Simulation summary

Calculations on the (110) surface of Sc3GaO (space group Cmcm) (6.4 Å film) with DFT (r2SCAN) yield a work function of 3.15 eV.
Calculations on CaCoPdGe₂ (space group I4̄m2) with PBEsol+DMFT yield a largest lasting moment of a d shell in the paramagnet of 0.474 μB and a largest instantaneous moment of a d shell of 1.473 μB.
Calculations on Co₂AlSi₂ (space group P3̄m1) with WC yield a density of states within about 0.4 eV of the Fermi level of 0.336 states/eV per atom.
With PET-OMat-S (machine-learned potential), we obtain for Mn substituting for Ti in Ti2GaN (space group P63/mmc) (1 in 16) a substitution energy of 1.95 eV.
With hybrid DFT (HSE06), we obtain for substitutional lead on the indium site (site 3 of 4) in LaY₂In₉ (space group P4/mmm) (1 in 18) a density of states within about 0.4 eV of the Fermi level of 0.388 states/eV per atom.
With DFT-PBEsol, we obtain for the (001) face of YAgS₂ (space group P4̄2₁m) (16.3 Å film) a theoretical band gap of 1.62 eV.
Calculations on a neutral Cd-on-Zn antisite in MgCdZnO3 (space group C2/m) (36-atom cell) with hybrid DFT (HSE06) yield a mean outward shift of the defect site's first shell of neighbours of 0.094 Å and a largest shift of a host atom of 0.122 Å.
With DFT (r2SCAN), we obtain for MnIr₅Sn₆ (space group P6̄2m) (close pair) a density of states within about 0.4 eV of the Fermi level of 0.454 states/eV per atom, a spin polarisation near the Fermi level of -10.38 %, a net spin moment of the cell of 7.535 μB, a largest spin moment on one atom of 4.001 μB and an interaction energy of the pair (negative for attraction) of 0.281 eV.
Calculations on Cu substituting for Rh in RhInBi (space group F-43m) (1 in 8) with DFT (r2SCAN) yield a density of states within about 0.4 eV of the Fermi level of 0.402 states/eV per atom.
Calculations on a neutral vacancy on the tungsten sublattice (next to 4 Ti and 4 W) in TiTaW₂ (space group P3̄m1) (36-atom cell, from the pure elements) with r²SCAN+SOC (remark: doubtful: it includes the strain energy of another functional's geometry) yield a formation energy of 3.80 eV.
Calculations on substitutional nickel on the copper site in Co₃CuAl₄ (space group P2/m) (1 in 4) with DFT (r2SCAN) yield a substitution energy of -0.51 eV.
Calculations on ZrTa₃Ir₄Si₄ (space group Pm) with hybrid DFT (HSE06) yield a density of states within about 0.4 eV of the Fermi level of 0.289 states/eV per atom.
Calculations on the (100) face of LaNi₂GeN (space group Cmcm) (3.7 Å film) with PBEsol+DMFT yield a largest lasting moment of a d shell in the paramagnet of 0.116 μB, a largest instantaneous moment of a d shell of 1.065 μB and a mass enhancement of the quasiparticles of 1.363.
In the lab, RbI3 (Pnma) shows a = 10.908, b = 6.655, c = 9.711 Å (crystal structure determination, on the paper's own axes). Calculations on RbI₃ (space group Pnma) with DFT (r2SCAN) yield a lattice constant a of 10.91 Å, a lattice constant b of 6.741 Å and a lattice constant c of 9.952 Å.
With rVV10, we obtain for U₂Ir₂Sn (space group P4/mbm) a density of states within about 0.4 eV of the Fermi level of 1.903 states/eV per atom, a spin polarisation near the Fermi level of 49.23 % and a largest spin moment on one atom of 0.979 μB.
With DFT-PBEsol, we obtain for TiNi2Al5 (space group P2/m) a density of states within about 0.4 eV of the Fermi level of 0.609 states/eV per atom.
Calculations on RuIrS₄ (space group P2₁/c) with revTPSS (remark: doubtful: it includes the strain energy of another functional's geometry) yield an energy of mixing from IrS2 and RuS2 in the Pa-3 structure of 8.680 meV/atom.
Calculations on Ti₂Co₃Ga (space group P3̄m1) with MACE-MPA-0 (machine-learned potential) yield a bulk modulus of 177 GPa.
Calculations on LaCo₂ (space group P6/mmm) with AM05 yield a density of states within about 0.2 eV of the Fermi level of 1.036 states/eV per atom, a mean Fermi velocity of 2.053 10⁵ m/s, a spin polarisation near the Fermi level of -63.63 % and a largest spin moment on one atom of 0.730 μB.
With r²SCAN+D3(BJ), we obtain for As substituting for S (site 1 of 3) in PtTa2S6 (space group C2/m) (1 in 18) a lattice constant a of 11.95 Å, a lattice constant b of 3.253 Å, a lattice constant c of 9.975 Å, a mean distance from the doped site to its 3 nearest neighbours of 2.597 Å and a change in volume per atom of 0.283 %.
With DFT (r2SCAN), we obtain for TaRu₃B (space group Pm3̄m) a density of states within about 0.4 eV of the Fermi level of 0.285 states/eV per atom.
With HSEsol, we obtain for the (110) surface of VIr2Zn (space group P4/mmm) (3.9 Å film) a density of states within about 0.2 eV of the Fermi level of 0.580 states/eV per atom.
With DFT (r2SCAN), we obtain for substitutional manganese on the germanium site in alpha-GeSe (1 in 16) (remark: doubtful: it includes the strain energy of another functional's geometry) a substitution energy of -0.71 eV.
With HSE06+D3(BJ), we obtain for PtSSe (space group Cm) (remark: doubtful: the gap is so narrow that the bands may be crossed or inverted) a theoretical band gap of 0.08 eV.
Calculations on MnSnNi6 (space group Fm-3m) with DFT (LDA) (remark: doubtful: it includes the strain energy of another functional's geometry) yield an energy of mixing from MnNi3 and SnNi3 in the Pm-3m structure of 46.76 meV/atom.
Calculations on a (101̄1) thin film of Co₅Te₆ (about 11 Å thick) with N12 yield a density of states within about 0.2 eV of the Fermi level of 0.857 states/eV per atom.
Calculations on FeRuAg₂O₈ (space group I4̄) with DFT-PBEsol (remark: doubtful: the cell and its end members may not have kept one structure) yield an energy of mixing from RuAgO4 and FeAgO4 in the I41/a structure of -11.14 meV/atom.
Calculations on ordered AlP₀.₂₅As₀.₇₅ (space group I4̄2m) with HSE06+SOC yield a theoretical widest gap near the Fermi level of 1.965 eV and a theoretical gap between filled and empty levels of 1.965 eV.
With DFT-PBEsol, we obtain for PdAuIn₂ (space group P3̄m1) an elastic constant C13 of 78.35 GPa, an elastic constant C33 of 194.3 GPa, an elastic constant C44 of 38.18 GPa and a Poisson's ratio (Hill average) of 0.426.
With DFT-PBEsol, we obtain for the (110) face of Ti₃CuZn₂ (space group P4/mmm) (3.9 Å film) a surface energy of 1.90 J/m2.
With DFT-PBEsol, we obtain for the (112̄0) face of LaAg₂Zn (space group R3̄m) (6.9 Å film) a density of states within about 0.2 eV of the Fermi level of 0.792 states/eV per atom.
With DFT-PBEsol, we obtain for the (010) face of ZrRhGe (space group Pnma) (6.0 Å film) a theoretical band gap of 0.00 eV.